First-principles data

| compound | space group | system | functional | remark | result | measured |
|---|---|---|---|---|---|---|
| K₉NTe₃ | Pm-3m | - | PBE0-1/3 | - | calculated smallest direct gap 1.917 eV | - |
| Ge₂SeTe | - | free-standing 2D crystal, +0.75% in-plane biaxial strain | LDA | doubtful | electron affinity 3.84 eV | - |
| CuTa₄ | I4/m | - | HISS+SOC | - | density of states within about 0.2 eV of the Fermi level 0.697 states/eV per atom | - |
| In3Ga3PSb5 | Pmm2 | -3.6% biaxial strain in the (001) plane | PET-MAD-S 1.6 (machine-learned potential) | - | volume 24.2 Å³/atom | - |
| TiNbN | P4/nmm | - | PBEsol | - | density of states within about 0.2 eV of the Fermi level 0.403 states/eV per atom; shear modulus (Hill average) 96.76 GPa; Young's modulus (Hill average) 252.2 GPa; elastic constant C11 385.8 GPa; elastic constant C12 188.0 GPa; elastic constant C13 139.9 GPa | - |
| Fe6ZnGe | P4/mmm | - | MACE-MPA-0 (machine-learned potential) | - | formation energy -0.02 eV/atom | - |
| Hg3Mg5S7Se | P3m1 | -2% biaxial strain in the (0001) plane | r²SCAN | - | calculated smallest direct gap 0.889 eV | - |
| InAl3N3P | Cm | - | PBEsol | - | bulk modulus 87 GPa | - |
| Ga₅NiLu | P4/mmm | +3% (001) biaxial strain | HSE06 | - | density of states within about 0.2 eV of the Fermi level 0.338 states/eV per atom; energy relative to the unstrained cell 16.28 meV/atom; mean in-plane stress, positive in tension 4.812 GPa | - |
| Li3SbO4 | I4/mmm | - | PBEsol | - | volume 9.2 Å³/atom | Li3SbO4 (P2/c): volume = 9.49 Å³/atom (293 K, diffraction) |
| In₃P₂Sb | I4/mmm | - | MACE-MPA-0 (machine-learned potential) | without LO-TO splitting | highest zone-center phonon 226 cm-1 | In3P2Sb (alloy, F-43m): highest zone-centre phonon = 295 cm⁻¹ (film, room-temperature Raman scattering) |
| CoPt₄Fe₅ | P4/mmm | - | r²SCAN | - | volume 13.4 Å³/atom | - |